DFT results

| Compound | Space group | System | Theory | Remark | Highest Γ-point phonon frequency [cm-1] | measured |
|---|---|---|---|---|---|---|
| high-pressure clinoenstatite (magnesium metasilicate) | - | (001) plane strained biaxially by -0.75% | r2SCAN | without LO-TO splitting | 1080 | unstrained MgSiO3 (R-3): highest zone-centre phonon = 802 cm⁻¹ (powder, 293 K, Raman spectroscopy) |
| tetragonal ordered GaP0.4As0.4Sb0.2 | I-4m2 | - | r2SCAN | without LO-TO splitting | 358 | - |
| tetragonal CdAg2VS4 (cadmium silver vanadium sulfide) | I-4 | - | r2SCAN | without LO-TO splitting | 406 | - |
| triclinic ordered Zn1.5Hg0.5WO4 | P1 | -1.2% strain applied along the [001] axis | r2SCAN | without LO-TO splitting | 911 | - |
| rhombohedral LiAuH2 (lithium gold hydride) | R-3m | -2% strain applied along the [11-20] axis | PBEsol+D3 | without LO-TO splitting | 2030 | - |
| monoclinic intermetallic Mg6IrRh2Cu3 | C2/m | at 6 gigapascals | PBEsol | without LO-TO splitting | 366 | - |
| Al4N3P | P3m1 | at 3 GPa | r2SCAN | without LO-TO splitting | 794 | - |
| rhombohedral GeBi2Te4 | R-3m | -3.6% strain applied along the [1-100] axis | LDA | without LO-TO splitting | 157 | unstrained GeBi2Te4 (R-3m): highest zone-centre phonon = 152 cm⁻¹ (single crystal, 300 K, Raman scattering) |